Computed values

## MgZn₂O₃ (P3̄m1), +1.6% biaxial strain in the (0001) plane, other dimensions held
PBEsol results
calculated minimum vertical band gap: 1.431 eV
experiment: MgZn2O3 (alloy, P63mc): band gap 3.99 eV (film, optical transmission)

## Ag₂SnSe₂Te (Cmc2₁)
PBE0-1/3 results
calculated minimum vertical band gap: 2.106 eV

## ordered NbMo₀.₅W₀.₅S₃Se (P1), -1% biaxial strain in the (001) plane
HSE06+D3(BJ) results
remark: doubtful
calculated minimum vertical band gap: 0.454 eV

## beta-tin selenide
rev-vdW-DF2 results
calculated minimum vertical band gap: 0.322 eV
experiment: SnSe (orthorhombic (GeS-type, Pnma)): smallest direct gap 1.07 eV (single crystal, 20 K, photoreflectance)

## YbAsO4 (I41/amd), +3% uniaxial strain along [001], other dimensions held
MS0 results
remark: 4f levels left out
calculated minimum vertical band gap: 4.352 eV

## PbCd₂SeTe₂ (P3m1), at 2 GPa
TPSSh results
calculated minimum vertical band gap: 1.192 eV

## Na2InBiI6 (R3), -0.5% biaxial strain in the (0001) plane
PBEsol+D3(BJ) results
calculated minimum vertical band gap: 1.673 eV

## CdAl₂O₄ (cadmium aluminate) (P4̄2m), on the lattice of CdGa2O4
DD-r2SCANH results
calculated minimum vertical band gap: 5.225 eV

## Al₄NP₂As (P3m1)
PBE0 results
calculated minimum vertical band gap: 1.242 eV

## Ba₂GaNbO₆ (P4/mmm), -2.4% uniaxial strain along [100]
DD-RSH-CAM results
calculated minimum vertical band gap: 3.510 eV

## alpha-alane (aluminum hydride), at 15 GPa
GW (G₀W₀@PBEsol) results
calculated minimum vertical band gap: 5.250 eV
experiment: AlH3 (R-3c) at ambient pressure: optical gap 3.72 eV (powder, UV-vis diffuse reflectance absorption edge)

## CaPtP₆ (C2/m)
MS2 results
calculated minimum vertical band gap: 0.919 eV

## SbInO₃ (Cm)
HSE06 results
calculated minimum vertical band gap: 4.970 eV
median optical transition energy E_med: 8.651 eV

## Ag₃PSe₄ (Pmn2₁), +1.6% biaxial strain in the (100) plane
r2SCAN results
calculated minimum vertical band gap: 0.877 eV

## ordered CdSe₀.₁₂₅Te₀.₈₇₅ (Pmm2), on the lattice of Hg8SeTe7
HSE06 results
calculated minimum vertical band gap: 1.390 eV

## CsCaBi (P4/nmm), at 3 GPa
HSE06 results
calculated minimum vertical band gap: 2.214 eV
polycrystalline shear modulus in the Voigt-Reuss-Hill approximation: 9.07 GPa
Young's modulus E in the Hill approximation: 24.63 GPa
c11: 46.72 GPa
c12: 15.98 GPa
c13: 22.34 GPa

## C16H22Se8 (P-1)
HSE06+D3(BJ) results
calculated minimum vertical band gap: 1.312 eV

## HfZr₂Pt₄Bi₄ (I4̄2m), +1.12% shear strain between [100] and [001]
HSE06 results
remark: doubtful: two programs disagree under PBEsol
calculated minimum vertical band gap: 1.121 eV

## ordered Zr₀.₆Hf₀.₄S₁.₄Se₀.₆ (P3m1)
r2SCAN+D3(BJ) results
calculated minimum vertical band gap: 0.931 eV

## Ca₂SnO₄ (calcium orthostannate) (Pnma)
HSE06 results
calculated minimum vertical band gap: 4.090 eV
experiment: Ca2SnO4 (Pbam): band gap 5.05 eV

## Cs₄RbAuO₂Te (P4/mmm)
RS-DDH results
calculated minimum vertical band gap: 3.136 eV

## InWN₃ (Pmc2₁), +3% biaxial strain in the (001) plane
PBEsol results
calculated minimum vertical band gap: 1.187 eV

## YSc₃In₂N₆ (Amm2), -2.4% biaxial strain in the (001) plane
vdW-DF-cx results
calculated minimum vertical band gap: 0.799 eV

## tetragonal calcium titanate, -1.5% uniaxial strain along [001]
r2SCAN results
calculated minimum vertical band gap: 2.733 eV
experiment: unstrained CaTiO3 (orthorhombic perovskite, Pnma): smallest direct gap 3.5 eV (Gamma-Gamma, approximate)